Simulation summary

cubic SrNbO₃, pressurized to 5 GPa
functional: DFT-PBE
lattice parameter along the a axis: 4.025 Å
D_calc: 5.819 g/cm^3
mean distance to the closest neighbouring atom: 2.179 Å
shortest Nb nearest-neighbor distance: 2.013 Å
observed: SrNbO3 (cubic perovskite, Pm-3m) at ambient pressure: a = 4.023 Å

TiMoN [F222]
functional: DFT-PBE
lattice parameter along the a axis: 6.005 Å
b lattice parameter: 6.006 Å
c-axis length: 8.023 Å
D_calc: 7.246 g/cm^3
mean distance to the closest neighbouring atom: 2.083 Å

BiMnF6 [Cmme]
functional: PBE+U
lattice parameter along the a axis: 8.463 Å
b lattice parameter: 10.30 Å
c-axis length: 5.012 Å

WMoCu₃Al₃ [Pmm2], uniaxial [100] strain of -0.8%
functional: DFT-PBE
lattice parameter along the a axis: 3.670 Å
b lattice parameter: 3.722 Å
c-axis length: 8.240 Å
D_calc: 8.134 g/cm^3
mean distance to the closest neighbouring atom: 2.614 Å
shortest Al–neighbor distance in the first coordination shell: 2.614 Å

ordered InGa₀.₅Al₀.₅S₃ [P6̄m2], pressurized to 2 GPa
functional: DFT-PBEsol
lattice parameter along the a axis: 3.917 Å
c-axis length: 15.19 Å
D_calc: 4.268 g/cm^3
mean distance to the closest neighbouring atom: 2.410 Å
shortest S–neighbor distance in the first coordination shell: 2.262 Å
maximum first-shell bond length around sulfur: 2.636 Å

ScBa₂NbO₆ [P4/mmm], +1.6% (001) biaxial strain
functional: DFT-r2SCAN
lattice parameter along the a axis: 4.182 Å
c-axis length: 8.227 Å
D_calc: 5.869 g/cm^3
mean distance to the closest neighbouring atom: 2.188 Å
shortest Sc–neighbor distance in the first coordination shell: 2.091 Å
maximum first-shell bond length around scandium: 2.187 Å

CaAl₂Si₂ [P3̄m1]
functional: DFT-PBEsol
lattice parameter along the a axis: 4.131 Å
c-axis length: 6.983 Å
D_calc: 2.417 g/cm^3
mean distance to the closest neighbouring atom: 2.602 Å
observed: a = 4.137, c = 7.131 Å (trigonal CaAl2Si2-type, 298 K, single crystal X-ray diffraction)

AsSbSTe₂ [R3m], pressurized to 3 GPa
functional: PBE+D3(BJ)
lattice parameter along the a axis: 3.960 Å
c-axis length: 27.57 Å
D_calc: 6.439 g/cm^3
mean distance to the closest neighbouring atom: 2.795 Å
shortest Sb–neighbor distance in the first coordination shell: 2.808 Å
maximum first-shell bond length around antimony: 2.932 Å